Calculated properties

Task: estimate the GGA-PBE result for SrZn2As2 (P-3m1).
Answer: theoretical E$_{g}$^dir 0.265 eV

Q: What does HSEsol give for an Al$_{3}$As$_{2}$Sb(010) slab (Imm2, no. 44) (6.2 Å slab) (remark: doubtful: the gap is so narrow that the bands may be crossed or inverted)?
A: The theoretical E$_{g}$^dir is 1.209 eV.

Task: estimate the r²SCAN result for alpha-germanium monoselenide.
Answer: theoretical E$_{g}$^dir 1.109 eV
Measurements on it find a smallest direct gap of 1.15 eV (single crystal, room-temperature absorption).

Q: What does HSE03 give for the (001) surface of rock-salt PbSe (Fm-3m) (9.2 Å film)?
A: The theoretical E$_{g}$^dir is 1.080 eV.
In the lab, bulk PbSe (rocksalt, Fm-3m) shows a smallest direct gap of 0.29 eV (300 K, direct).

Q: What does LDA give for MoSSe (P6$_{3}$mc, no. 186)?
A: The theoretical E$_{g}$^dir is 1.628 eV.

Q: What does HSEsol give for a HgZnSSe(11$\bar{2}$0) slab (P3m1, no. 156) (8.0 Å slab)?
A: The theoretical E$_{g}$^dir is 2.131 eV.

Task: estimate the HSE result for antifluorite dipotassium oxide (Fm$\bar{3}$m, no. 225).
Answer: theoretical E$_{g}$^dir 3.675 eV

Task: estimate the HSE06@PBE result for the (010) surface of SnGe2Te3 (Cm) (6.4 Å film).
Answer: theoretical E$_{g}$^dir 0.909 eV

Task: estimate the HSE result for a (100) film of ScIn3Te4 (about 8 Å thick).
Answer: theoretical E$_{g}$^dir 1.073 eV

Q: What does GGA-PBEsol give for a (110) slab of cesium hexafluoronickelate(IV) (Fm$\bar{3}$m, no. 225) (9.4 Å slab)?
A: The theoretical E$_{g}$^dir is 1.407 eV.

Task: estimate the RPBE result for a CdHgSeTe(11$\bar{2}$0) slab (R3m, no. 160) (8.9 Å slab).
Answer: theoretical E$_{g}$^dir 1.166 eV

Task: estimate the GGA-PBE result for a hexagonal cadmium sulphide(10$\bar{1}$0) slab (3.6 Å slab).
Answer: theoretical E$_{g}$^dir 2.016 eV
Measurements on bulk CdS (P63mc) find a band gap of 2.42 eV (bulk).

Task: estimate the GGA-PBEsol result for a lead(II) bromide(100) slab (P4$_{2}$/mnm, no. 136) (14.1 Å slab).
Answer: theoretical E$_{g}$^dir 2.760 eV
Experimentally, bulk PbBr2 (Pnma) has a band gap of 4.1 eV (8 K, two-photon excitation spectroscopy).

Task: estimate the HSE06@PBE result for an In$_{2}$GaP$_{2}$As(010) slab (Imm2, no. 44) (18.4 Å slab).
Answer: theoretical E$_{g}$^dir 1.472 eV

Q: What does GGA-PBEsol give for a (110) slab of coloradoite (mercuric telluride) (11.5 Å slab)?
A: The theoretical E$_{g}$^dir is 0.368 eV.
As measured, bulk HgTe (F-43m) has a band gap of 0 eV (a semimetal, at an unstated temperature).

Q: What does PBE0@PBE give for an ordered Cd$_{0.5}$Zn$_{0.5}$Te(11$\bar{2}$0) slab (R3m, no. 160) (6.8 Å slab)?
A: The theoretical E$_{g}$^dir is 2.990 eV.

Q: What does revPBE+D3(BJ) give for an ultrathin sheet of alpha-stannous oxide (P4/nmm, no. 129) (number of layers: 3)?
A: The theoretical E$_{g}$^dir is 1.967 eV.
In experiments on bulk SnO (P4/nmm), the smallest direct gap is 2.27 eV.

Q: What does HSE give for BiSbSe$_{3}$ (Pnma, no. 62)?
A: The theoretical E$_{g}$^dir is 1.466 eV.

Task: estimate the LDA result for an ordered GeSe$_{0.5}$Te$_{0.5}$(010) slab (Cm, no. 8) (6.1 Å slab).
Answer: theoretical E$_{g}$^dir 0.817 eV

Task: estimate the PBE+D3(BJ) result for an ordered Ga$_{0.5}$Al$_{0.5}$N(100) slab (Pmn2$_{1}$, no. 31) (6.3 Å slab).
Answer: theoretical E$_{g}$^dir 2.377 eV

Q: What does revPBE+D3(BJ) give for an In$_{2}$GaSbAs$_{2}$(11$\bar{2}$0) slab (P3m1, no. 156) (6.6 Å slab)?
A: The theoretical E$_{g}$^dir is 0.738 eV.

Q: What does PBE+D3(BJ) give for a sheet of In3Ga3Se5Te (Cm) (2 layers)?
A: The theoretical E$_{g}$^dir is 1.184 eV.

Q: What does rev-vdW-DF2 give for an ultrathin sheet of rucklidgeite (PbBi$_{2}$Te$_{4}$) (R$\bar{3}$m, no. 166) (number of layers: 1)?
A: The theoretical E$_{g}$^dir is 1.265 eV.

Task: estimate the HSE06@PBE result for Sb2S3 (C2/m).
Answer: theoretical E$_{g}$^dir 1.580 eV
In the lab, Sb2S3 (Pnma) shows a smallest direct gap of 1.72 eV (single crystal, direct, optical absorption).

Task: estimate the HSE06@PBE result for ordered Ge$_{0.5}$Si$_{0.5}$O$_{2}$ (C222$_{1}$, no. 20).
Answer: theoretical E$_{g}$^dir 5.943 eV

Q: What does GGA-PBEsol give for a LaScAl$_{2}$O$_{6}$(100) slab (Imm2, no. 44) (7.9 Å slab) (remark: doubtful: the cell's symmetry or starting geometry may have kept it from a lower structure)?
A: The theoretical E$_{g}$^dir is 3.045 eV.

Task: estimate the PBE0@PBE result for α-Ga2O3 (R-3c).
Answer: theoretical E$_{g}$^dir 5.386 eV
Experiment gives it a smallest direct gap of 5.3 eV (α (corundum)).

Task: estimate the LDA result for the (11-20) surface of Ca2SbCl (P3m1) (9.2 Å film).
Answer: theoretical E$_{g}$^dir 1.172 eV

Task: estimate the RPBE result for an ordered Sn$_{0.5}$Ge$_{0.5}$N(010) slab (Ima2, no. 46) (3.9 Å slab).
Answer: theoretical E$_{g}$^dir 1.208 eV

Task: estimate the LDA result for a sheet of SnSb2Te4 (R-3m) (1 layer).
Answer: theoretical E$_{g}$^dir 0.793 eV

Task: estimate the HSE06@PBE result for MgCd$_{2}$ZnS$_{4}$ (P3m1, no. 156).
Answer: theoretical E$_{g}$^dir 2.549 eV

Task: estimate the HSE06@PBE result for an ultrathin sheet of BiSbTe$_{3}$ (R3m, no. 160) (number of layers: 1).
Answer: theoretical E$_{g}$^dir 1.421 eV